| Compound | Symmetry | System | Theory | Remark | Maximum zone-center phonon frequency (no LO-TO splitting) [cm-1] | experimental value |
|---|---|---|---|---|---|---|
| SnGe6C | P3m1 | +2.25% uniaxial strain along [0001] | DFT-PBEsol | without LO-TO splitting | 564 | - |
| tetragonal AgCa2 | I4/mmm, #139 | - | DFT-PBEsol | without LO-TO splitting | 177 | - |
| Cu2CdSnSTe3 | Cm | at 1 GPa | MACE-MPA-0 (machine-learned potential) | without LO-TO splitting | 275 | - |
| ScTe | P63/mmc | -0.8% biaxial strain in the (0001) plane | DFT-PBEsol | without LO-TO splitting | 234 | - |
| tetragonal Ti2Hf2O | P4/mmm, #123 | uniaxial ε_[110] = +2%, ε⊥ = 0 | PET-OMAD-S (machine-learned potential) | without LO-TO splitting | 470 | - |
| triclinic In2AgCuSe2Te2 | P1, #1 | applied [010]–[100] shear of +1.5% | DFT-PBEsol | without LO-TO splitting | 201 | - |
| CaZnO2 | Cmcm | - | MACE-MPA-0 (machine-learned potential) | without LO-TO splitting | 566 | - |
| tetragonal Ag2Hf | P4/nmm, #129 | - | PET-OMat-S (machine-learned potential) | without LO-TO splitting | 150 | - |
| trigonal ordered GaP0.5As0.5 | P3m1, #156 | applied [11-20]–[1-100] shear of +2.25% | DFT-PBEsol | without LO-TO splitting | 372 | - |
| trigonal CdScCsBr6 | P312, #149 | at the lattice parameters of CsScCdCl6 | DFT-PBEsol | without LO-TO splitting | 281 | - |
| Cu2Lu2STe3 | C2 | - | MACE-MPA-0 (machine-learned potential) | without LO-TO splitting | 324 | - |
| In3Al3P2Sb4 | P3m1 | - | DFT-PBEsol | without LO-TO splitting | 411 | - |
| rhombohedral FeV3Ti2 | R-3m, #166 | - | DFT-HSE06 | without LO-TO splitting | 410 | - |
| trigonal Zn4Mg2Se5Te | P3m1, #156 | - | DFT-PBEsol | without LO-TO splitting | 316 | - |
| rock-salt InN | - | uniaxial ε_[111] = +1%, ε⊥ = 0 | DFT-r2SCAN | without LO-TO splitting | 272 | InN (F-43m): highest zone-centre phonon = 457 cm⁻¹ (film, Raman scattering) |
| orthorhombic AlIn2YN4 | Cmmm, #65 | - | DFT-PBEsol | without LO-TO splitting | 595 | - |
| wurtzite CdS | - | - | r2SCAN+D3(BJ)-ATM | without LO-TO splitting | 300 | CdS (F-43m): highest zone-centre phonon = 246 cm⁻¹ (film, 4.1 nm, 100 K, in situ resonant Raman) |
| tetragonal PdLaMgSi2 | I-4m2, #119 | - | MACE-MPA-0 (machine-learned potential) | without LO-TO splitting | 399 | - |
| monoclinic V2MgO6 | C2/m, #12 | - | DFT-r2SCAN | without LO-TO splitting | 1025 | highest zone-centre phonon = 925 cm⁻¹ (powder, Raman) |
| orthorhombic Cu2GeSe3 | Imm2, #44 | (001) in-plane biaxial strain of +1%, no out-of-plane cell relaxation | DFT-r2SCAN | without LO-TO splitting | 262 | - |
| orthorhombic ordered Hf0.5Zr0.25Ti0.25N | Pmmm, #47 | - | SevenNet-l3i5 (machine-learned potential) | without LO-TO splitting | 524 | - |
| tetragonal GaCdZr4 | I422, #97 | - | MACE-MPA-0 (machine-learned potential) | without LO-TO splitting | 177 | - |
| orthorhombic AlZn2Pd3 | Cmmm, #65 | - | PET-OMat-S (machine-learned potential) | without LO-TO splitting | 288 | - |
| cubic V4MoSc | F-43m, #216 | at the lattice parameters of ScMoCr4 | HISS | without LO-TO splitting | 350 | - |